{"compound": "ordered Ga0.6Al0.4P (100)", "space_group": "#5", "system": "8.6 Å thick layer", "method": "HSE06 hybrid DFT", "ionization potential [eV]": 5.15}
{"compound": "Rb4HClBr2", "space_group": "#10", "method": "r2SCAN meta-GGA", "remark": "doubtful", "effective mass of electrons [m0]": 1.36}
{"compound": "CdI2", "space_group": "#164", "system": "nanosheet, N = 3 layers", "experiment": "CdI2 (P63mc): smallest direct gap 3.8 eV (at an unstated temperature, by optical reflectivity, on a single crystal)", "method": "rVV10", "computed smallest valence-to-conduction band gap at the same k-point [eV]": 2.204}
{"compound": "Ta5Nb4Pd", "space_group": "#123", "method": "r2SCAN+SOC", "mean atomic volume [A^3/atom]": 17.7}
{"compound": "Sc6GeTe3S2", "space_group": "#5", "method": "r2SCAN+SOC", "density of states within about 0.4 eV of the Fermi energy [states/eV per atom]": 0.488}
{"compound": "CdHg2SeO6", "space_group": "#2", "system": "O-site Cl (site 1 of 6), 1 out of 24", "method": "PBEsol+D3", "M_tot per cell [μ_B]": 1, "maximum spin magnetic moment on a single atom [μ_B]": 0.213}
{"compound": "ordered IrRhZnAl0.25In0.75", "space_group": "#215", "method": "r2SCAN meta-GGA", "bulk modulus B [GPa]": 204}
{"compound": "Zr5Si4", "space_group": "#193", "method": "BEEF-vdW", "density of states within about 0.4 eV of the Fermi energy [states/eV per atom]": 0.532}
{"compound": "BaSnS3", "space_group": "#62", "method": "PBEsol+SOC", "computed E_gap [eV]": 0.74}
{"compound": "La3ZnIn2 (110)", "space_group": "#123", "system": "10.6 Å thick layer", "method": "HSE06 hybrid DFT", "computed E_gap [eV]": 0.00}
{"compound": "TaNb11", "system": "(001) surface slab, thickness: approx. 15 Å", "method": "HSE06 hybrid DFT", "density of states within about 0.2 eV of the Fermi energy [states/eV per atom]": 0.754}
{"compound": "Sr3CoC3N3", "space_group": "#176", "method": "DFT (PBEsol)", "computed E_gap [eV]": 1.02}